First-principles data

r²SCAN run on Ga5P2As2Sb [R3m], +0.5% biaxial strain in the (10-10) plane finished: volume per atom = 23.0 Å^3/atom
DD-r2SCANH run on wurtzite-derived Mg2PN3, -1% biaxial strain in the (100) plane finished: calculated minimum direct band gap = 6.858 eV
SevenNet-0 (machine-learned potential) run on Al3BSb2As2 [Amm2] finished: polycrystalline longitudinal sound velocity = 5.015 km/s, polycrystalline transverse sound velocity = 2.498 km/s, elastic Debye temperature θD = 291.3 K
PET-OMat-S (machine-learned potential) run on MgHfPtZn [F-43m] (remark: without LO-TO splitting) finished: maximum zone-center phonon frequency (no LO-TO splitting) = 259 1/cm
r²SCAN run on BaInGa3 [I-4m2] finished: volume per atom = 24.2 Å^3/atom
SevenNet-0+D3(BJ) (machine-learned potential) run on As2S3 [C2/m] finished: formation energy from the elements = -0.19 eV/atom; vs measured: As2S3 (α, orpiment, P21/c): formation enthalpy = -85.8 kJ/mol (298.15 K)
AM05 run on anti-CdI2-type Ti2O finished: volume per atom = 11.9 Å^3/atom
GGA-PBEsol run on Ca2MgO3 [P-3m1] finished: volume per atom = 12.1 Å^3/atom
PET-MAD-S 1.6 (machine-learned potential) run on ordered In0.4Ga0.2Al0.4N [I-4m2] finished: C44 = 123.4 GPa, VRH Poisson's ratio = 0.281, Vickers hardness predicted by an empirical model = 13.44 GPa, polycrystalline longitudinal sound velocity = 7.217 km/s, polycrystalline transverse sound velocity = 3.981 km/s, elastic Debye temperature θD = 568.8 K
r²SCAN run on CoGa2 [P4/mmm], +2% biaxial strain in the (110) plane, other dimensions held finished: mean nearest-neighbour distance = 2.460 angstrom, minimum distance from Co to its nearest neighbors = 2.460 angstrom, maximum distance from Co to its first-shell neighbors = 2.677 angstrom
r²SCAN run on Fe2CoZn [P4mm] finished: magnetic moment per atom = 1.76 μB/atom
HSE06+D3(BJ) run on InHBrI [R3m] (remark: doubtful: it relaxed to a cell whose proportions differ from the given one's by over 8%; without LO-TO splitting) finished: maximum zone-center phonon frequency (no LO-TO splitting) = 915 1/cm
r2SCAN0 run on SiC [P-6m2], at 2 GPa finished: calculated minimum direct band gap = 3.573 eV; vs measured: SiC (cubic, F-43m) at ambient pressure: smallest direct gap = 6.0 eV (300 K)
HSE run on V2TiSiC4 [P3m1], +1.5% uniaxial strain along [0001] finished: density of states within about 0.2 eV of the Fermi energy = 0.290 states/eV per atom, strain energy = 2.168 meV atom⁻¹, uniaxial stress (+ tensile, − compressive) = 4.097 GPa
AM05 run on WMoTiC3 [P-6] finished: calculated VBM–CBM gap = 0.00 eV
GGA-PBEsol run on L12 MnNi3 [Pm-3m], -2% uniaxial strain along [110] finished: magnetic moment per atom = 1.12 μB/atom; vs measured: unstrained Ni0.75Mn0.25 (Pm-3m): saturation moment per atom = 1.02 μB (atomically ordered)
PBEsol+SOC run on HgTe [F-43m] finished: volume per atom = 34.4 Å^3/atom; vs measured: volume = 33.85 Å³/atom (diffraction)
r²SCAN run on β-CoGa, +2% uniaxial strain along [001] finished: wavenumber of the lowest-lying optical phonon at the Brillouin zone centre (negative if imaginary) = 241.6 1/cm
PET-OMAD-S (machine-learned potential) run on Cu2CdSnSSe3 [Cm] finished: G_VRH = 20.44 GPa, Young's modulus (Voigt–Reuss–Hill average) = 55.29 GPa, Γ-point frequency of the computational cell's topmost phonon branch = 303.0 1/cm, VRH Poisson's ratio = 0.352, polycrystalline longitudinal sound velocity = 3.989 km/s, polycrystalline transverse sound velocity = 1.905 km/s
MACE-MPA-0 (machine-learned potential) run on CsLiSe [P-6m2] finished: K0 = 19 GPa
DFT-LDA run on ordered Ge0.4Sn0.6 [R3m], +4.5% biaxial strain in the (0001) plane, other dimensions held finished: calculated VBM–CBM gap = 0.00 eV
BEEF-vdW run on ordered Sr0.25Ca0.75S [P4/mmm] finished: volume per atom = 24.9 Å^3/atom
DD-RSH-CAM run on BaO [P63/mmc] finished: calculated minimum direct band gap = 4.962 eV; vs measured: BaO (NaCl type, Fm-3m): smallest direct gap = 3.98 eV (single crystal, 2 K, direct gap at X point)
HSE run on Mn3Ni2 [Immm] (remark: doubtful) finished: magnetic moment per atom = 2.93 μB/atom